Calculated properties

Task: estimate the DFT-PBEsol result for TiSiC₂ in P3m1, No. 156 ((0001) biaxial strain, ε_∥ = +2%, ε_⊥ = 0) (remark: doubtful).
Answer: direction-averaged hole mass m_h (harmonic mean) 0.678 mₑ

Q: What does GW (G0W0 from PBE) give for zinc-blende ScN (at p = 4.5 GPa)?
A: The theoretical lowest direct bandgap is 3.512 eV.
Experimentally, ScN (rock-salt, Fm-3m) at ambient pressure has a smallest direct gap of 2.1 eV.

Task: estimate the RPBE result for Cd₃CS in Pmmm, No. 47.
Answer: E_form 0.44 eV/atom

Task: estimate the DFT (r2SCAN) result for a sheet of Bi2Se2Te.
Answer: valence band maximum below the vacuum level 6.11 eV

Task: estimate the DFT-PBE result for diamond cubic Si.
Answer: V/N 20.4 Å3/atom
As measured, it has a volume of 20.02 Å³/atom (298 K, diffraction).

Q: What does DFT-PBEsol give for anti-CdI2-type Ti₂O (biaxially strained by +1% in the (0001) plane)?
A: The V/N is 12.1 Å3/atom.

Q: What does DFT-PBEsol give for Pt₃NiSi₄ in R3, No. 146?
A: The E_form is -0.46 eV/atom.

Q: What does DFT (r2SCAN) give for ordered Hf₀.₂₅Zr₀.₇₅O₂ in I-42m, No. 121 (at p = 12 GPa)?
A: The V/N is 10.6 Å3/atom.

Q: What does PET-OMAD-S (machine-learned potential) give for AuAlSTe in R3m, No. 160?
A: The E_form is -0.32 eV/atom.

Q: What does SevenNet-0+D3(BJ) (machine-learned potential) give for ZrSi₂O₆ in C222, No. 21 (biaxially strained by +1.2% in the (001) plane)?
A: The V/N is 17.6 Å3/atom.

Q: What does DFT-PBE give for MgZnTe2 in R3m?
A: The calculated density is 4.476 g cm⁻³, the mean nearest-neighbor separation is 2.715 Å, the a-axis lattice constant is 4.479 Å, the c-axis lattice parameter is 22.10 Å and the mean Te-site bond distance (CN = 4) is 2.750 Å.

Q: What does hybrid DFT (HSE06) give for MgC2 in C2/c?
A: The theoretical electronic band gap is 4.01 eV.

Task: estimate the DFT (r2SCAN) result for TaW in Imma, No. 74.
Answer: K_0 251 GPa

Q: What does B3LYP give for Sc2TaVO8 in I-4 (-2% biaxial strain in the (001) plane)?
A: The theoretical lowest direct bandgap is 4.428 eV.

Q: What does revPBE give for InGaAlN₃ in Cm, No. 8 (biaxially strained by +2.4% in the (010) plane)?
A: The theoretical lowest direct bandgap is 0.934 eV.

Task: estimate the DFT-PBE result for BaSrHf₂O₆ in P4/mmm, No. 123 (+2% uniaxial strain parallel to [010]).
Answer: strain energy E_s 4.090 meV per atom and uniaxial stress σ (positive in tension) 4.676 GPa